At the DFT (r2SCAN) level, tetragonal Sc3Y2N5 (space group I4/mmm) (same cell size and shape as Sc3In2N5) shows a computed band gap of 0.24 eV.
According to GFN1-xTB (tight binding), 2H-tungsten diselenide (uniaxial strain ε = -2.4% along [0001]) has an energy relative to the unstrained cell of 2.987 meV/atom and a uniaxial stress, positive in tension of -2.289 GPa.
According to DFT (PBE), tetragonal Ba2ScBiO6 (space group P4/mmm) (remark: doubtful) has a shear modulus (Hill average) of 71.83 GPa, a Young's modulus (Hill average) of 178.1 GPa, a Poisson's ratio (Hill average) of 0.239, a longitudinal speed of sound in a polycrystal of 5.593 km/s, a transverse speed of sound in a polycrystal of 3.274 km/s and an elastic Debye temperature of 433.7 K.
According to DFT (r2SCAN), tetragonal ordered RbCl0.5Br0.5 (space group P4/mmm) has a computed smallest direct gap of 4.764 eV.
At the MACE-MPA-0 (machine-learned potential) level, a nanosheet of CrNbSe4 (+1.2% in-plane biaxial strain) shows an energy relative to the unstrained cell of 1.386 meV/atom and a mean in-plane stress, positive in tension of 0.492 N/m.
According to DFT (PBEsol), tetragonal ordered InP0.5As0.5 (space group P-4m2) (ε_biax = +2.4% in the (001) plane, all other strains zero) has a lowest optical phonon at the zone centre (negative if imaginary) of 58.52 cm⁻¹.
According to PBE0, tetragonal TiWO5 (space group I4mm) has a computed smallest direct gap of 2.727 eV.
At the DFT (PBE) level, tetragonal SnPbZr2O6 (space group P4/mmm) shows a shear modulus (Hill average) of 74.32 GPa, a Young's modulus (Hill average) of 192.5 GPa, an elastic constant C11 of 295.2 GPa, an elastic constant C12 of 87.76 GPa and an elastic constant C13 of 87.28 GPa.
At the BLYP level, rhombohedral YZnGaO4 (space group R3m) (biaxial ε∥ = +1.6%, (10-10) plane) (remark: doubtful) shows a hole mass (harmonic mean over directions) of 1.721 m_e.
According to DFT (r2SCAN), rhombohedral ZrTaC2 (space group R-3m) has a density of states within about 0.2 eV of the Fermi level of 0.232 states/eV per atom.
According to r2SCAN+SOC, BeLa2Sb2Te (space group P-6m2) (at 6 GPa) has a volume of 34.1 Å³/atom.
According to MACE-MPA-0 (machine-learned potential), rhombohedral Al6C3P2 (space group R-3m) has a shear modulus (Hill average) of 45.36 GPa, a Young's modulus (Hill average) of 121.2 GPa, an elastic constant C11 of 171.3 GPa, an elastic constant C12 of 92.04 GPa, an elastic constant C13 of 78.04 GPa and an elastic constant C33 of 297.0 GPa.
When NbP (I41md) is measured, the bulk modulus is 207 GPa (synchrotron XRD in a diamond anvil cell). According to DFT (PBEsol), hexagonal niobium phosphide (NbP) (space group P63/mmc) has a bulk modulus of 199 GPa.
According to DFT (PBEsol), orthorhombic Ag8S (space group Immm) (Imm2 starting structure) has a computed band gap of 0.00 eV.
According to vdW-DF-cx, Al2Mn (space group Fm-3m) has a computed band gap of 0.00 eV.
In the lab, unstrained Y2O3 (Ia-3) shows a band gap of 5.6 eV (approximate). At the HSE06@PBE level, Y2O3 (space group P-421c) (+2.4% biaxial strain in the (110) plane) shows a computed band gap of 4.85 eV.
At the DFT (LDA) level, tetragonal HfTaGe2 (space group P4/mmm) shows a density of states within about 0.2 eV of the Fermi level of 0.497 states/eV per atom and a mean Fermi velocity of 4.953 10⁵ m/s.
In experiments on Ba (Im-3m), the bulk modulus is 9.4 GPa (experimental value quoted from the phonon study of Mizuki et al. 1985). At the DFT (r2SCAN) level, cubic barium (Ba) (space group Im-3m) shows a bulk modulus of 8 GPa.
When TaC (Fm-3m) is measured, the volume is 11.04 Å³/atom (diffraction). At the optB88-vdW level, B1 tantalum carbide shows a volume of 11.2 Å³/atom.
According to DFT (PBEsol), MgTe3 (space group P-421m) (-1% biaxial strain in the (001) plane) has a lowest optical phonon at the zone centre (negative if imaginary) of 30.81 cm⁻¹.
According to PBE+U, tetragonal Ba2LuCr3O8 (space group P4/mmm) has a largest spin moment on one atom of 2.850 μB.
At the Tersoff (force field) level, trigonal ordered Ge0.75Si0.25 (space group P3m1) (uniaxial strain ε = +1.2% along [11-20]) shows an energy relative to the unstrained cell of 1.423 meV/atom and a uniaxial stress, positive in tension of 1.727 GPa.
At the DFT (r2SCAN) level, trigonal Hf2TiO6 (space group P-3m1) shows a density of 9.078 g/cm³, a mean distance to the nearest neighbour of 2.111 Å, a lattice constant a of 3.524 Å, a lattice constant c of 8.519 Å and a mean distance from the Ti site to its 8 nearest neighbours of 2.107 Å.
At the GW (G0W0@PBE) level, monoclinic Y2ScGaN4 (space group P2/m) shows a computed band gap of 1.06 eV.